Computed values

B3LYP run on InGa5As3Sb3 (Pmm2), neutral As-on-Sb antisite (site 1 of 3), 24-atom cell finished: calculated max. energy gap near E_F = 0.499 eV, calculated gap between the highest occupied and lowest unoccupied levels = 0.499 eV
r2SCANh run on gamma-gallium selenide, Re dopant on a Se site (site 2 of 2), on 1 of 14 sublattice sites finished: calculated max. energy gap near E_F = 1.255 eV, calculated gap between the highest occupied and lowest unoccupied levels = 1.255 eV, net magnetic moment of the simulation cell (spin only) = 3 μB; vs experiment: undoped GaSe (R3m): band gap = 2.01 eV (295 K, photoluminescence peak)
DSH run on zircon-type lanthanum vanadate, Nb dopant on a vanadium site, on 1 of 6 sublattice sites finished: calculated max. energy gap near E_F = 6.288 eV, calculated gap between the highest occupied and lowest unoccupied levels = 6.288 eV; vs experiment: undoped LaVO4 (monoclinic monazite, P21/c): band gap = 3.5 eV (powder)
HSE06 hybrid DFT run on V2MnBr6 (C2/m), neutral Br vacancy (next to 1 Mn and 2 V), cell size N_atoms = 27 (remark: not the ground state) finished: calculated max. energy gap near E_F = 1.696 eV, calculated gap between the highest occupied and lowest unoccupied levels = 1.696 eV, net magnetic moment of the simulation cell (spin only) = 34 μB, largest local magnetic moment (spin contribution) = 4.681 μB